Cs2SrOsO6 in Fm-3m
functional: SevenNet-l3i5+D3(BJ) (machine-learned potential)
heat of formation: -1.67 eV atom⁻¹

Ag2VPO6 in C2/m, (010)-plane biaxial strain: -2%
functional: hybrid DFT (HSE06)
calculated electronic band gap: 3.09 eV

NiCo2Si3 in P4/mmm, fixed RuCo2Si3 cell
functional: DFT (r2SCAN)
calculated electronic band gap: 0.00 eV

Mg2PtPd in Cmmm
functional: hybrid DFT (HSE06)
K0: 116 GPa

Sb2Se2Te in R3m, -2% strain applied along the [0001] axis
functional: r²SCAN+D3(BJ)
average transverse strain: 0.400 %

Mg2Co3In in Cmmm
functional: hybrid DFT (HSE06)
remark: doubtful: the run may have ended in a false, metastable or unconverged electronic or spin state
lowest Γ-point phonon frequency excluding acoustic modes (imaginary reported as negative): -197.9 1/cm

InGaPSb in R3m, fixed InGaAsSb cell
functional: DFT (PBEsol)
remark: without LO-TO splitting
maximum zone-center phonon frequency (no LO-TO splitting): 316 1/cm

Hf2Ge in I4/mcm
functional: hybrid DFT (HSE06)
electronic DOS in a window of about ±0.4 eV centered on the Fermi energy: 0.328 states/eV per atom

SrZrSO6 in P312
functional: evGW0@r²SCAN
calculated electronic band gap: 4.70 eV

Ta2VCN2 in Cm
functional: DFT (r2SCAN)
ρ: 12.17 g cm⁻³
mean NN distance: 2.137 Å
cell length a: 7.559 Å
b-axis lattice constant: 2.924 Å
c lattice constant: 5.738 Å
β (conventional cell): 103.0 deg

Ba2Sr2Ag4Sb3As in Cm
functional: DFT (PBEsol)
remark: doubtful: it relaxed to a cell whose proportions differ from the given one's by over 8%
volume: 27.9 Å^3/atom

CdZn3Ge2O8 in R-3m
functional: hybrid DFT (HSE06)
calculated electronic band gap: 2.95 eV

NaBr3 in P-1
functional: evGW0@r²SCAN
calculated Eg^dir: 4.696 eV

Hf2SnN in R-3m
functional: DFT (PBEsol)
volume: 16.5 Å^3/atom

β-InSe in P63/mmc, uniaxial strain ∥ [1-100]: +2%, transverse dimensions constant
functional: rVV10
remark: without LO-TO splitting
maximum zone-center phonon frequency (no LO-TO splitting): 207 1/cm
experiment: unstrained InSe (P63/mmc): highest zone-centre phonon = 227 cm⁻¹ (micro-Raman at room temperature)

Sr2CuO2I in R-3m
functional: DD-PBE0
calculated Eg^dir: 4.799 eV

SrCa3S4 in P4/mmm, uniaxial strain ∥ [110]: +1.5%, transverse dimensions constant
functional: hybrid DFT (HSE06)
remark: without LO-TO splitting
maximum zone-center phonon frequency (no LO-TO splitting): 291 1/cm

Ga4Te3Se in Pm
functional: HSE06+D3(BJ)
calculated electronic band gap: 0.72 eV

RaS2 in C2/c
functional: HISS
remark: without LO-TO splitting
maximum zone-center phonon frequency (no LO-TO splitting): 518 1/cm

MoSSe in Cm
functional: r²SCAN+rVV10
calculated electronic band gap: 0.99 eV
experiment: MoSSe (Janus 1H monolayer, P3m1): optical gap = 1.75 eV (monolayer, 77 K, photoluminescence)

SnSe2O6 in P21/c, (100)-plane biaxial strain: +1.2%
functional: DFT (r2SCAN)
strain energy per atom: 0.709 meV atom⁻¹
mean in-plane stress (negative in compression): 0.602 GPa

FeCo2PdN in P4/mmm, +2.25% shear strain between [110] and [001]
functional: optB86b-vdW
total magnetic moment per atom: 1.20 μB per atom

K2RbSc3Te6 in Cm
functional: WC
remark: doubtful: it includes the strain energy of another functional's geometry
heat of formation: -1.31 eV atom⁻¹

Cs2KIrH6 in Fm-3m
functional: MACE-MPA-0 (machine-learned potential)
remark: without LO-TO splitting
maximum zone-center phonon frequency (no LO-TO splitting): 1907 1/cm

Mg5Se2Te3 in I-4m2, +0.8% uniaxial strain along [001]
functional: DFT (PBEsol)
calculated electronic band gap: 2.09 eV

LaY3Ag2 in P4/mmm
functional: DFT (r2SCAN)
remark: doubtful
free-carrier plasma energy in the c direction: 2.675 eV

TiNbAu in P4/nmm, at 16 GPa
functional: SCAN+rVV10
volume: 15.6 Å^3/atom

CsAu2Cl2I in P21/m
functional: DFT (PBEsol)
remark: without LO-TO splitting
maximum zone-center phonon frequency (no LO-TO splitting): 225 1/cm

Ga2S3 in Imm2
functional: hybrid DFT (HSE06)
calculated electronic band gap: 2.64 eV
experiment: Ga2S3 (Cc): band gap = 3.2 eV

orthorhombic CuGeO3, (001)-plane biaxial strain: +0.5%
functional: PBEsol+DMFT
remark: not the ground state
calculated electronic band gap: 3.37 eV
experiment: unstrained CuGeO3 (orthorhombic chain germanate, Pmma): band gap = 3.5 eV (optical absorption)

BeAl2Te4 in I-4
functional: hybrid DFT (HSE06)
remark: doubtful: it includes the strain energy of another functional's geometry
heat of formation: -0.55 eV atom⁻¹

BaAgAl2Si in Imm2
functional: DFT (PBEsol)
calculated electronic band gap: 0.00 eV